Simulation summary

* PtSSe (space group #164): PBE+D3(BJ) volume per atom 19 Å³ per atom
* Ga2TeSe (space group P3m1), sheet, 2 layers: PBEsol+D3(BJ) cleaving energy 0.5 J/m2
* ilmenite zinc tin trioxide, Ga_Zn, 1 out of 8: DFT-PBEsol calculated maximum bandgap in the neighbourhood of the Fermi energy 1.189 eV, calculated energy gap between occupied and unoccupied states 0.000 eV; vs experiment: undoped ZnSnO3 (R-3): optical gap 3.7 eV (at an unstated temperature, by optical absorption)
* (11-20)-oriented GaAl2P3 surface (space group #156), thickness t = 9.6 Å: HSE06@PBE VBM depth below vacuum 6.1 eV
* InGa2P2As (space group Imm2): DFT-PBEsol longitudinal sound velocity vl (polycrystalline) 5.165 km s⁻¹, S-wave velocity of the polycrystalline material 2.918 km s⁻¹, θD^el 341.9 K
* hafnium titanate (space group #113): DFT-HSE06 calculated maximum bandgap in the neighbourhood of the Fermi energy 3.826 eV, calculated energy gap between occupied and unoccupied states 3.826 eV; vs experiment: HfTiO4 (orthorhombic, Pbcn): optical gap 3.42 eV (film, annealed, indirect allowed transition, XPS Hf:Ti 0.38:0.62, optical absorption)
* AgCu6 (space group #12): DFT-PBEsol calculated energy band gap 0.0 eV
* FeAl6 (space group #63), neutral O_i, 28-atom host supercell: revTPSS density of states within about 0.4 eV of the Fermi energy 0.354 states/eV per atom
* (100)-oriented MoSi2-type Cr2Al surface, thickness t = 4.4 Å: DFT-PBEsol (remark: doubtful: the average over energy may be far from the value at the Fermi level itself, and can even change the other way) density of states within about 0.2 eV of the Fermi energy 1.445 states/eV per atom
* MgZnSc2Al2O8 (space group Imm2): SevenNet-l3i5 (machine-learned potential) E_form -2.9 eV/atom
* (10-10)-oriented NiZnSn2 surface (space group #164), thickness t = 14.4 Å: DFT-r2SCAN density of states within about 0.2 eV of the Fermi energy 0.404 states/eV per atom
* (110)-oriented HfTiGe2Si2 surface (space group #22), thickness t = 4.4 Å: PET-OMat-S (machine-learned potential) surface energy 1.1 J/m2
* (001)-oriented GeSi2 surface (space group #12), 10.0 Å layer with hydrogen surface passivation: DFT-PBEsol calculated lowest direct bandgap 1.333 eV
* hcp Y (space group P63/mmc), (11-20) surface, 7.2 Å film: DFT-PBEsol WF 3.0 eV; vs experiment: Y (P63/mmc): work function 3.1 eV (photoelectric measurement)
* γ-P3N5 (space group Imm2), (100) surface, 3.9 Å film: WC (remark: doubtful: the gap is so narrow that the bands may be crossed or inverted) calculated lowest direct bandgap 0.181 eV
* Al3InN4 (space group Cm), (010) surface, 8.0 Å film: DFT-HSE06 VBM depth below vacuum 6.1 eV